{"compound": "cobalt germanide (CoGe2)", "space_group": "No. 12", "observed": "CoGe2 (phase not stated): band gap = 0 eV (metallic, no gap)", "method": "HSE06", "calculated bandgap energy [eV]": 0.00}
{"compound": "Lu4N2O3", "space_group": "No. 12", "method": "DD-RSH-CAM", "calculated bandgap energy [eV]": 3.91}
{"compound": "NbPtZn", "space_group": "P-6m2", "method": "LDA", "remark": "without LO-TO splitting", "ω_max(Γ) [1/cm]": 255}
{"compound": "rhombohedral LaGaO3", "observed": "volume = 11.91 Å³/atom (diffraction)", "method": "LDA", "cell volume per atom [Å³ per atom]": 11.3}